DFT results

- C3H6N10O3 (P1), P = 4 GPa: HSE06+D3(BJ) computed Eg (direct) 2.522 eV, mh* (harmonic average over directions) 1.616 m0
- FeCoPI, sheet, +2% biaxial strain in its plane: r2SCAN (remark: doubtful) shortest I–neighbor distance in the first coordination shell 2.475 angstrom, longest center-to-vertex distance in the I coordination polyhedron 2.485 angstrom
- NbAlSc2O7 (C2/m), C2/m atomic arrangement with 100% mixed pairs: r2SCAN crystal density 3.697 g/cm3, average nearest-neighbor distance ⟨dNN⟩ 1.861 angstrom, unit-cell parameter a 11.06 angstrom, b lattice parameter 8.943 angstrom, c lattice constant 6.382 angstrom, angle β between the conventional lattice vectors a and c 113.7 °
- ordered W1.5Mo0.5CuGa5 (P4/mmm): PET-OMat-S (machine-learned potential) (remark: without LO-TO splitting) highest optical phonon frequency at Γ 253 cm^-1
- La3CuPbS7 (P63): r2SCAN volume per atom 24.1 A^3/atom
- Ru2MnAs (P4/mmm), parallel magnetic moments: r2SCAN electronic density of states near the Fermi level (within about 0.4 eV) 0.516 states/eV per atom, spin polarization near the Fermi level 67.13 %, max. atomic spin moment ms 3.553 Bohr magnetons
- AuAgNa2Se2 (P-6m2), with the lattice vectors of Na2AgAuTe2: r2SCAN average nearest-neighbor distance ⟨dNN⟩ 2.950 angstrom, mean distance d_avg of the 3 nearest atoms from the Se site 2.715 angstrom
- C6H10N2O4 (Ibam), P = 3 GPa: r2SCAN+D3(BJ) longest center-to-vertex distance in the H coordination polyhedron 1.080 angstrom, volume change -7.974 %
- ordered In0.5Al3.5NP3 (Pmm2), uniaxial [010] strain of +2.4%: r2SCAN unit-cell parameter a 3.711 angstrom, b lattice parameter 7.635 angstrom, c lattice constant 10.30 angstrom, crystal density 2.944 g/cm3, average nearest-neighbor distance ⟨dNN⟩ 2.181 angstrom, shortest Al–neighbor distance in the first coordination shell 1.997 angstrom
- ordered In0.5Al0.5P0.5Sb0.5 (P-4m2): TASK CBM effective mass 0.15 m0
- LiNbO3-type zinc metagermanate (R3c): r2SCAN mh* (harmonic average over directions) 2.461 m0
- Ru8Ta (I4/mmm): r2SCAN electronic density of states near the Fermi level (within about 0.2 eV) 1.084 states/eV per atom
- Ni2Mg2Si3 (C2/m), uniaxial [100] strain of -1%: PET-OMAD-S (machine-learned potential) volume per atom 13.8 A^3/atom
- L12 GaFe3: OFR2 magnetic moment per atom 1.75 μ_B/atom
- PbCo2La2 (R-3m): PBEsol electronic density of states near the Fermi level (within about 0.2 eV) 1.023 states/eV per atom
- ordered AuAlS1.5Te0.5 (C2): PBEsol+D3(BJ) mh* (harmonic average over directions) 0.566 m0
- monoclinic tetrathiafulvalene (C6H4S4), P = 0.5 GPa: PET-MAD-S 1.6+D3(BJ) (machine-learned potential) volume per atom 12.8 A^3/atom [measured: C6H4S4 (P21/c) at ambient pressure: volume = 13.85 Å³/atom (98 K, diffraction)]
- Pb3STeSe (C2/m), -2.4% biaxial strain parallel to (100): MACE-MPA-0 (machine-learned potential) energy difference ΔE with respect to the unstrained lattice 6.058 meV/atom, average in-plane stress (tensile positive) -1.319 GPa
- Fe14AlPb (Cmmm): GAM electronic density of states near the Fermi level (within about 0.4 eV) 0.738 states/eV per atom, spin polarization near the Fermi level -53.06 %, max. atomic spin moment ms 2.719 Bohr magnetons
- AlCd2AgSe4 (Cm): HSE06 computed Eg (direct) 1.227 eV
- Si2C3 (Imm2), P = 1 GPa: rev-vdW-DF2 computed electronic band gap 0.00 eV
- Al10RhCuNi8 (I4/mmm), +4.5% biaxial strain parallel to (001): PBEsol+DMFT maximum PM-phase persistent d-shell moment 0.064 Bohr magnetons, largest instantaneous d-shell magnetic moment 1.078 Bohr magnetons, quasiparticle mass enhancement 1.163
- C7H8N4Te (P2_1): rVV10 enthalpy of formation -0.01 eV atom⁻¹
- Sn2CuPd2Ni3 (Pm): HSEsol computed electronic band gap 0.00 eV
- Al3Ga5N5As3 (Pm): HSE06 electronic density of states near the Fermi level (within about 0.4 eV) 0.077 states/eV per atom
- Ni2Fe2Co3Mn (P-4m2): vdW-DF-cx (remark: not the ground state) magnetic moment per atom 1.33 μ_B/atom
- RuSc6Te2 (P-62m), uniaxial [1-100] strain of -1.5%: r2SCAN mean transverse normal strain 0.854 %
- ordered Sc2Se0.5S0.5Te2 (Pm): rev-vdW-DF2 enthalpy of formation -1.40 eV atom⁻¹
- Ru2Cu7Al3 (I-4m2), +2% biaxial strain in the (001) plane: BEEF-vdW computed electronic band gap 0.00 eV
- BeCN2 (I-42d), +1.5% biaxial strain parallel to (001): mBEEF CBM effective mass 0.93 m0
- PbHg2Te3 (Cmc2_1): r2SCANh computed electronic band gap 1.69 eV
- Pb5SiO8 (P-1): LDA (remark: doubtful: it includes the strain energy of another functional's geometry) enthalpy of formation -1.64 eV atom⁻¹